{"formula": "cubic ZnBa2SeO6", "sg": "No. 225", "xc": "PBEsol+D3(BJ)", "volume [Å³/atom]": 12}
{"formula": "tetragonal NbMoO4", "sg": "No. 113", "xc": "r²SCAN", "D_calc [g/cm3]": 6.137, "⟨dNN⟩ [Å]": 1.988, "lattice parameter a [Å]": 4.889, "cell parameter along the c axis [Å]": 5.725, "average Nb-site bond length (6 nearest neighbors) [Å]": 2.056}
{"formula": "monoclinic Ga2CoRu", "sg": "No. 12", "xc": "HSE06", "volume [Å³/atom]": 13}
{"formula": "hexagonal Ag5Sr", "sg": "No. 191", "xc": "HISS", "volume [Å³/atom]": 22, "experiment": "volume 21.47 Å³/atom (diffraction)"}
{"formula": "Ta2Nb2Co4Si3Ge", "sg": "I-42m", "xc": "WC", "remark": "doubtful", "hole effective mass mh* harmonically averaged over directions [m_0]": 0.605}
{"formula": "orthorhombic ZnAu2Ba2", "sg": "No. 71", "case": "in the Ba2Rh2Zn lattice", "xc": "PBEsol", "DOS near EF (about ±0.2 eV) [states/eV per atom]": 0.539, "direction-averaged Drude plasma frequency [eV]": 3.874, "direction-averaged ρλ [10⁻¹⁶ Ω m²]": 18.11}
{"formula": "Nb2Ti2GeSi", "sg": "P4mm", "xc": "PBEsol", "formation energy [eV per atom]": -0.6}
{"formula": "tetragonal LuBa2O3Br", "sg": "No. 129", "xc": "r²SCAN", "volume [Å³/atom]": 21}
{"formula": "rhombohedral Ga7P3As3Sb", "sg": "No. 160", "case": "under uniaxial strain of +2.4% in the [0001] direction", "xc": "r²SCAN", "E_strain [meV per atom]": 5.774, "σ_uniaxial (tensile > 0) [GPa]": 3.387}
{"formula": "double perovskite Ba2MgWO6", "sg": "Fm-3m", "xc": "PET-OMAD-S (machine-learned potential)", "VRH shear modulus G [GPa]": 78.88, "Hill-averaged Young's modulus [GPa]": 196.6, "c11 [GPa]": 215.8, "c12 [GPa]": 85.94, "c44 [GPa]": 89.86, "VRH Poisson's ratio": 0.246}
{"formula": "Mo2AlC MAX phase", "sg": "P63/mmc", "xc": "PBEsol+DMFT", "largest lasting magnetic moment of any d shell in the paramagnetic regime [μB]": 0.097, "largest equal-time local magnetic moment of any d shell [μB]": 1.743, "quasiparticle mass enhancement": 1.105}
{"formula": "monoclinic CdZnMg4S6", "sg": "No. 12", "xc": "r2SCAN+D4", "mean high-frequency relative permittivity": 5.741, "n∞ (orientational average)": 2.396}